Simulation summary

compound & symmetry & system & observed & theory & remark & theoretical band gap [eV] \\
\hline
La2ZnP2Te & P-6m2 & - & - & PBE0@PBE & - & 2.60 \\
Ni2CuSn & Ama2 & +0.5% biaxial strain in the (001) plane & - & DFT-PBEsol & - & 0.00 \\
Sn3MgO4 & Amm2 & - & - & DFT-HSE06 & doubtful: the cells may differ in a second way, such as a distortion that only some of them made, so their differences needn't come from the stated change & 1.18 \\
Ru2LaGe2 & I4/mmm & biaxial ε∥ = -1%, (110) plane & - & DFT-PBE & - & 0.00 \\
NaKH2O2 & Pm & - & - & HSE06@PBE & - & 4.65 \\
NbZrBa2O6 & P4/mmm & - & - & WC & - & 0.00 \\
Fe9PtSn2 & Cmmm & +3.6% uniaxial strain along [100] & - & DFT-PBEsol & - & 0.00 \\
AlGa2PAs2 & P3m1 & biaxial ε∥ = +1.5%, (11-20) plane & - & AM05 & - & 0.80 \\
diamond (C) & - & - & band gap = 5.45 eV (diamond, undoped) & PBEsol0 & - & 5.95 \\
YLuAl2O6 & P-3m1 & - & - & HSE06@PBE & - & 5.57 \\
MgCd2SSe2 & Imm2 & -3.6% biaxial strain in the (001) plane & - & HSE03 & - & 1.84 \\
FeZrBa2O6 & Fm-3m & at p = 12 GPa & - & DFT-PBEsol & - & 0.00 \\
D022 TaPd3 & I4/mmm & - & - & PW91 & - & 0.00 \\
GeSiO4 & Cmmm & - & - & r2SCAN0 & - & 5.98 \\
Sc3BN4 & Pm & at 3 GPa & - & RPBE & - & 0.78 \\
Ga2CdO4 & Cc & same cell size and shape as PbGa2O4 & unstrained Ga2CdO4 (Fd-3m): band gap = 3.5 eV (powder, diffuse reflectance) & DFT-PBEsol & - & 1.26 \\
Al2GaInO6 & R3 & - & - & DFT (LDA) & - & 3.29 \\
cubic perovskite ZrSrO3 & - & - & - & DFT-HSE06 & - & 4.78 \\
Ca3AsSb & Pm-3m & - & - & DFT-r2SCAN & - & 1.00 \\
ScLaO3 & P3m1 & at p = 4.5 GPa & ScLaO3 (Pnma) at ambient pressure: band gap = 6.0 eV (onset of optical conductivity) & DFT-PBEsol & - & 3.59 \\
Mn2V & P-3m1 & - & - & RPBE & - & 0.00 \\
wurtzite BeO & P6_3mc & uniaxial strain ε = -1.6% along [0001] & unstrained BeO (wurtzite, P63mc): band gap = 10.5 eV (approximate value) & DFT (LDA) & - & 7.60 \\
CdBeSi2P4 & I-4 & at p = 8 GPa & - & DFT-PBE & - & 1.19 \\
FeKSe2 & C2/c & - & - & DFT-HSE06 & - & 1.94 \\
Co2Si & P63/mmc & on the lattice of Pd2Si & unstrained Co2Si (Pnma): band gap = 0 eV (metallic, no gap) & DFT-PBEsol & - & 0.00 \\
Sn3HfO8 & P2/m & (001) plane strained biaxially by +2.4%, remaining dimensions unchanged & - & DFT-PBE & - & 0.64 \\
monoclinic NbAlO4 & - & uniaxial strain ε = +1.2% along [100] & - & DFT-PBEsol & - & 3.58 \\
WTaO4 & Pmn2_1 & - & - & DFT-PBEsol & - & 0.00 \\
BaSrZr2O6 & Amm2 & - & - & HSE06@PBE & - & 5.15 \\
NbTiSr2Se6 & P-3m1 & - & - & PW91 & - & 0.00 \\
rock-salt AgCl & Fm-3m & +4.5% shear strain between [001] and [110] & unstrained AgCl (Fm-3m): band gap = 3.2 eV (298 K) & GW (G₀W₀@PBE) & - & 2.18 \\
Mg2SiO4 & Pbam & - & Mg2SiO4 (forsterite, Pnma): band gap = 8.7 eV (300 K, normal-incidence specular reflectance) & DFT-PBEsol & - & 4.56 \\